Computed values

Compound  Symmetry  System  Functional  Cell volume per atom [Å^3/atom]  observed
InGa3N3Sb  No. 156  (0001) in-plane biaxial strain of -2%  rev-vdW-DF2  15  -
WSe3  No. 191  external pressure of 8 GPa  r²SCAN  29  -
SnGeSe2  No. 166  +1.2% [11-20] uniaxial strain  PET-OMat-S (machine-learned potential)  25  -
Sn5STe4  I4/mmm  -  AM05  30  -
FeNi  No. 221  -  r²SCAN  11  FeNi (P4/mmm): volume = 11.49 Å³/atom (diffraction)
Al2SeS  P3m1  +1.5% biaxial strain in the (0001) plane  r²SCAN+D3(BJ)  24  -
MgNiCr4O8  No. 216  -  GGA-PBEsol  10  -
EuSrSeTe  R3m  -3% uniaxial strain along [0001]  MACE-MPA-0 (machine-learned potential)  33  -
ilmenite-type MgSnO3  -  -  WC  12  -
Na2NiO2  No. 71  -  GGA-PBEsol  12  Na2NiO2 (Cmc21): volume = 11.84 Å³/atom (diffraction)
TaMoSiN  No. 160  external pressure of 1.5 GPa  GGA-PBE  13  -
HfSn3O8  No. 47  -  PET-OMAD-S+D3(BJ) (machine-learned potential)  11  -